DFT results

| Compound | Space group | System | expt. | Theory | Computed VBM–CBM gap [eV] |
|---|---|---|---|---|---|
| MgBeGe2P4 | I-4 | - | - | HSE | 1.94 |
| Ca₂Os₂SiGeC | Cm, No. 8 | - | - | HSE | 0.00 |
| MgCd₂WO₆ | R3, No. 146 | - | - | r²SCAN | 3.00 |
| ordered NaHgTe₀.₅Se₀.₅ | C2/m, No. 12 | - | - | GGA-PBEsol | 0.87 |
| Lu2Al2GaN5 | R-3m | - | - | PBE0 | 2.88 |
| trirutile-type magnesium ditantalate | - | +1.6% uniaxial strain along [110] | unstrained MgTa2O6 (P42/mnm): band gap 4.28 eV (absorption edge in optical transmission) | GGA-PBEsol | 2.89 |
| potassium silyl | P2₁/m, No. 11 | - | - | HSE | 2.79 |
| Mo2CGe | R3m | - | - | HSE12 | 0.00 |
| Tl₃TeI | C2/m, No. 12 | - | - | OFR2 | 0.64 |
| ordered Al₀.₅Ga₀.₅N | P4̄m2, No. 115 | 4 + 4 superlattice | - | GW (G₀W₀@HSE06) | 4.45 |
| La₂GaGe | Fm3̄m, No. 225 | - | - | HISS+SOC | 0.00 |
| AlWN₃ | P2₁/m, No. 11 | - | - | HSE | 2.59 |